Calculated properties

r2SCAN meta-GGA predicts that InAlN<sub>2</sub> in R3m (biaxial ε<sub>∥</sub> = -1.6%, (0001) plane) has an average volume per atom of 12.6 Å³ per atom.
r2SCAN meta-GGA gives IrCu in P-6m2 an orientationally averaged ρλ figure of merit of 6.537 10⁻¹⁶ Ω m², a resistivity–mean free path product in the basal plane of 5.884 10⁻¹⁶ Ω m², a ρ × λ parallel to the c axis of 8.404 10⁻¹⁶ Ω m², a Poisson's ratio (Voigt–Reuss–Hill average) of 0.338, a longitudinal wave velocity of the polycrystalline aggregate of 4.876 km s⁻¹ and a polycrystalline shear wave velocity of 2.411 km s⁻¹.
DFT (PBEsol) gives SrGe<sub>2</sub> (strontium digermanide) in P6/mmm a DOS near E<sub>F</sub> (about ±0.2 eV) of 0.427 states/eV per atom, an avg. Fermi velocity v<sub>F</sub> of 7.131 10⁵ m/s, an isotropically averaged Drude plasma energy of 5.234 eV, an ω<sub>p</sub> (basal plane) of 5.859 eV, a bare c-axis plasma frequency ω<sub>p</sub>,c of 3.676 eV and an orientationally averaged ρλ figure of merit of 15.08 10⁻¹⁶ Ω m².
DFT (PBE) gives hexagonal tungsten carbide in P-6m2 a computed band gap E<sub>g</sub> of 0.00 eV. In the lab, it shows a band gap of 0 eV (a metal, no gap).
rigid-ion Morse (force field) predicts that magnesium aluminate spinel in Fd-3m (-1% axial strain in the [001] direction) has an average volume per atom of 9.4 Å³ per atom. Experimentally, unstrained MgAl2O4 (Fd-3m) has a volume of 9.87 Å³/atom (diffraction).
PET-OMAD-S (machine-learned potential) gives Nb in Im-3m (at 8 GPa) a longitudinal wave velocity of the polycrystalline aggregate of 4.783 km s⁻¹, a polycrystalline shear wave velocity of 1.697 km s⁻¹ and a θ<sub>D</sub> from the mean sound velocity of 224.7 K. As measured, Nb (Im-3m) at ambient pressure has a longitudinal speed of sound of 5068 m/s, or 5.068 km/s (293 K) and a transverse speed of sound of 2092 m/s (293 K). As measured, Nb (bcc, Im-3m) at ambient pressure has a Debye temperature of 275 K (298 K).
PET-OMAD-S (machine-learned potential) gives Sc2NiPd in Fm-3m a modulus of rigidity (Hill average) of 39.92 GPa, a Young's modulus (Voigt–Reuss–Hill average) of 107.0 GPa, a highest Γ-point phonon frequency of the simulation cell of 254.6 cm⁻¹, a ΔH<sub>mix</sub> relative to ScNi (Pm-3m) and ScPd (Pm-3m) of 17.21 meV per atom, a Poisson's ratio (Voigt–Reuss–Hill average) of 0.341 and a longitudinal wave velocity of the polycrystalline aggregate of 5.059 km s⁻¹.
DFT (PBEsol) predicts that AlB2-type molybdenum diboride (at a pressure of 10 GPa) (remark: without LO-TO splitting) has a highest Γ-point phonon frequency of 885 cm⁻¹.
DFT (PBEsol) gives ZrWAlC in P-6m2 a ΔH<sub>f</sub> of -0.40 eV atom⁻¹.
DFT-LDA predicts that Zn2STe in R3m (-1.5% uniaxial strain along [0001]) has an average volume per atom of 23.1 Å³ per atom.
DFT (PBEsol) predicts that hcp cadmium (shear strain of +3% between the [0001] and [11-20] directions) (remark: without LO-TO splitting) has a highest Γ-point phonon frequency of 104 cm⁻¹.
DFT (PBE) gives TiNb<sub>2</sub>CN<sub>2</sub> in P-6m2 a computed band gap E<sub>g</sub> of 0.00 eV.
DFT (PBE) gives B3 aluminum phosphide a computed band gap E<sub>g</sub> of 1.63 eV. When it is measured, the band gap is 2.42 eV (298 K).
r2SCAN meta-GGA predicts that CsO<sub>3</sub>Cl in R3m (remark: doubtful) has a hole conductivity effective mass (directional harmonic mean) of 3.215 mₑ.
DFT (PBEsol) predicts that IrAgCu<sub>2</sub> in I-4m2 has an average volume per atom of 13.4 Å³ per atom.
MS2 predicts that rock-salt CaSe in Fm-3m (at 1 GPa) has an electron band mass of 0.39 mₑ.
r2SCAN meta-GGA gives CsCl-type CuSc a θ<sub>D</sub> from the mean sound velocity of 368.3 K.
PET-OMAD-S (machine-learned potential) predicts that BaCd in Pm-3m has a longitudinal wave velocity of the polycrystalline aggregate of 2.647 km s⁻¹, a polycrystalline shear wave velocity of 1.500 km s⁻¹ and a θ<sub>D</sub> from the mean sound velocity of 150.7 K.
GW (G0W0@PBEsol) predicts that TiSiC<sub>2</sub> in P-4m2 has a computed band gap E<sub>g</sub> of 1.11 eV.
r2SCAN meta-GGA predicts that InGaBAs<sub>3</sub> in Imm2 has an a of 3.852 Å, a unit-cell parameter b of 3.852 Å, a cell length c of 17.16 Å, a density of 5.481 g/cc and an average nearest-neighbor distance of 2.343 Å.
DFT (PBE) gives zinc-blende indium arsenide in F-43m (at a pressure of 4.5 GPa) a longitudinal wave velocity of the polycrystalline aggregate of 4.234 km s⁻¹, a polycrystalline shear wave velocity of 2.104 km s⁻¹ and a θ<sub>D</sub> from the mean sound velocity of 233.0 K. In the lab, InAs (F-43m) at ambient pressure shows a longitudinal speed of sound of 4.2 km/s and a transverse speed of sound of 2.35 km/s. In the lab, InAs (sphalerite, F-43m) at ambient pressure shows a Debye temperature of 249 K.
PET-OMAD-S (machine-learned potential) gives rock-salt rubidium fluoride in Fm-3m an average volume per atom of 22.1 Å³ per atom. In the lab, it shows a volume of 22.43 Å³/atom (diffraction).
DFT (PBEsol) gives hcp yttrium a resistivity–mean free path product in the basal plane of 14.11 10⁻¹⁶ Ω m² and a ρ × λ parallel to the c axis of 6.182 10⁻¹⁶ Ω m².
DFT-LDA predicts that half-Heusler TiPdGe has a softest optical mode frequency at q = 0 (negative if unstable) of 214.0 cm⁻¹.
PET-OMAD-S (machine-learned potential) predicts that stishovite (silica) (-2.4% axial strain in the [110] direction) has an average volume per atom of 7.7 Å³ per atom. Experiment gives unstrained SiO2 (P42/mnm) a volume of 7.75 Å³/atom (diffraction).
DFT-LDA predicts that NaSbF<sub>6</sub> (sodium hexafluoroantimonate) in Fm-3m (at a pressure of 6 GPa) has a computed E<sub>g</sub>^dir of 4.915 eV.
DFT (PBE) gives CsCl-type VMn a ΔH<sub>f</sub> of -0.30 eV atom⁻¹.
SCAN predicts that HfCl<sub>2</sub> (hafnium dichloride) in Fm-3m has a computed band gap E<sub>g</sub> of 0.00 eV.
PET-OMAD-S (machine-learned potential) gives NbP (niobium phosphide) in I4<sub>1</sub>md an average volume per atom of 15.6 Å³ per atom.
r2SCAN meta-GGA gives LuAuGe in P6<sub>3</sub>mc (remark: doubtful) a DOS near E<sub>F</sub> (about ±0.2 eV) of 0.104 states/eV per atom.
DFT (PBE) predicts that fcc Ir in Fm-3m has an average volume per atom of 14.5 Å³ per atom. Measurements on it find a volume of 14.15 Å³/atom (diffraction).
HSE06@PBE predicts that cubic BAs in F-43m (+1.6% uniaxial strain along [001]) has a computed band gap E<sub>g</sub> of 1.68 eV. Experiment gives unstrained BAs (cubic (zinc blende), F-43m) a band gap of 1.82 eV (single crystal, 300 K, UV-visible absorption).